Computed values

| crystal | symmetry | system | method | remark | result | lab value |
|---|---|---|---|---|---|---|
| CaSrPt2O6 | P-6m2, No. 187 | - | MACE-MPA-0 (machine-learned potential) | - | lowest optical phonon at the zone centre (negative if imaginary) -178.4 cm⁻¹ | - |
| Al | I41/amd | - | DFT (r2SCAN) | - | density 2.393 g/cm³; mean distance to the nearest neighbour 2.700 Å; lattice constant a 5.267 Å; lattice constant c 2.700 Å; mean distance from the Al site to its 6 nearest neighbours 2.712 Å | Al (fcc, Fm-3m): density 2.702 g/cm³ (293 K) |
| HfRu | Pm-3m, No. 221 | using the HfCo cell parameters | DFT (r2SCAN) | - | elastic constant C44 106.1 GPa; Poisson's ratio (Hill average) 0.295; longitudinal speed of sound in a polycrystal 5.475 km/s; transverse speed of sound in a polycrystal 2.951 km/s; elastic Debye temperature 390.8 K | - |
| Mg2ZnO3 | I4/mmm | -1.6% uniaxial strain along [100] | SevenNet-0 (machine-learned potential) | without LO-TO splitting | top optical phonon 546 cm-1 | - |
| In5P4As | I-4, No. 82 | at a pressure of 6 GPa | HSE06@PBE | - | calculated smallest direct gap 1.403 eV | - |
| Pt2GeSi | Pmn21, No. 31 | biaxially strained by +0.5% in the (010) plane | DFT (PBE) | - | lattice constant a 3.671 Å; lattice constant b 5.765 Å; lattice constant c 6.123 Å; density 12.58 g/cm³; mean distance to the nearest neighbour 2.481 Å; shortest distance from Ge to its first shell of neighbours 2.520 Å | - |
| α-Li3N | - | biaxially strained by +3% in the (10-10) plane | GW (G₀W₀@PBE) | - | calculated smallest direct gap 1.758 eV | - |
| Ga3AsSb2 | P3m1 | - | DFT (LDA) | doubtful | density of states within about 0.2 eV of the Fermi level 0.029 states/eV per atom | - |
| SnGeSi2O8 | Immm, No. 71 | +2% uniaxial strain parallel to [100] | rigid-ion Morse (force field) | - | energy relative to the unstrained cell 3.925 meV/atom; uniaxial stress, positive in tension 6.478 GPa | - |
| Pb3CdS4 | Pmmm, No. 47 | biaxially strained by +2% in the (001) plane | revPBE | - | volume 26.9 Å³/atom | - |
| Sc2InGaO6 | P-6m2, No. 187 | - | DFT (PBEsol) | - | lattice constant a 3.407 Å; lattice constant c 11.86 Å; density 5.160 g/cm³; mean distance to the nearest neighbour 2.029 Å | - |
| Al4Bi2AsSb | P-42m, No. 111 | - | DFT (LDA) | - | mean electron mass 0.04 m_e | - |
| Ge3SiC2 | P3m1, No. 156 | at a pressure of 0.5 GPa | MACE-MPA-0 (machine-learned potential) | doubtful: it relaxed to a cell whose proportions differ from the given one's by over 8% | volume 15.0 Å³/atom | - |
| PbRuO3 | Imma, No. 74 | - | MACE-MPA-0 (machine-learned potential) | - | volume 12.8 Å³/atom | - |
| GaCuS2 | P3m1, No. 156 | - | PET-OMAD-S (machine-learned potential) | - | volume 16.7 Å³/atom | GaCuS2 (I-42d): volume 18.75 Å³/atom (diffraction) |
| Sr3ZrHf2O9 | P4/mmm, No. 123 | biaxially strained by +1.5% in the (001) plane | PBE0@PBE | - | calculated smallest direct gap 6.313 eV | - |
| Na2ZrWCl6 | P-3m1, No. 164 | - | MACE-MPA-0 (machine-learned potential) | doubtful: it relaxed to a cell whose proportions differ from the given one's by over 8% | elastic constant C11 45.44 GPa; elastic constant C12 23.72 GPa; elastic constant C13 14.47 GPa; elastic constant C33 39.72 GPa; elastic constant C44 -12.21 GPa | - |
| IrCu5 | R-3m, No. 166 | - | MACE-MPA-0 (machine-learned potential) | - | lowest optical phonon at the zone centre (negative if imaginary) -85.98 cm⁻¹ | - |
| ZrMoSe4 | - | sheet, +2% uniaxial strain in its plane, at right angles to a shortest lattice vector, other dimensions held | DFT (PBE) | doubtful: the result may have an error that comes from the set-up or the analysis | work function 5.62 eV | - |
| NbWCo6 | P-6m2 | no spin | DFT (PBE) | - | volume 11.7 Å³/atom | - |
| SnHfO4 | P-421m, No. 113 | -3% uniaxial strain parallel to [110] | r2SCAN+rVV10 | - | calculated band gap 3.40 eV | - |
| antifluorite Li2O | - | biaxially strained by -0.8% in the (111) plane | HSE06@PBE | - | calculated band gap 6.68 eV | unstrained Li2O (Fm-3m): band gap 8.0 eV (single crystal) |
| La4Y2O9 | R3, No. 146 | biaxially strained by +0.5% in the (0001) plane | MACE-MPA-0 (machine-learned potential) | - | lowest optical phonon at the zone centre (negative if imaginary) 75.91 cm⁻¹ | - |
| TaGeSi | Cm, No. 8 | - | DFT (LDA) | - | volume 14.9 Å³/atom | - |
| HfZr3O8 | Pm, No. 6 | biaxially strained by +1.2% in the (001) plane | MACE-MPA-0+D3(BJ) (machine-learned potential) | - | volume 12.2 Å³/atom | - |
| CrMnTe2 | Pmma, No. 51 | starting from the Pmma phase | MACE-MPA-0 (machine-learned potential) | doubtful: it relaxed to a cell whose proportions differ from the given one's by over 8% | lowest optical phonon at the zone centre (negative if imaginary) 51.58 cm⁻¹ | - |
| TiSn3O6 | P4/mmm, No. 123 | - | DFT (LDA) | - | energy of formation -1.93 eV/atom | - |
| Zr2GeSiO8 | I-4, No. 82 | - | DFT (PBE) | doubtful | mean electron mass 1.61 m_e | - |
| Hf2ZrWN4 | Cmmm, No. 65 | - | DFT (PBE) | - | calculated band gap 0.00 eV | - |
| W3MoO12 | Amm2, No. 38 | ε = -3% along [100], all other strain components zero | DFT (PBEsol) | - | mean distance to the nearest neighbour 1.812 Å; shortest distance from O to its first shell of neighbours 1.726 Å; longest distance from O to its first shell of neighbours 1.880 Å | - |
| SiPb | P63/mmc, No. 194 | - | optB86b-vdW | - | volume 25.1 Å³/atom | - |
| Nb4SbAsBi2 | Pc | - | PET-OMat-S (machine-learned potential) | - | volume 21.6 Å³/atom | - |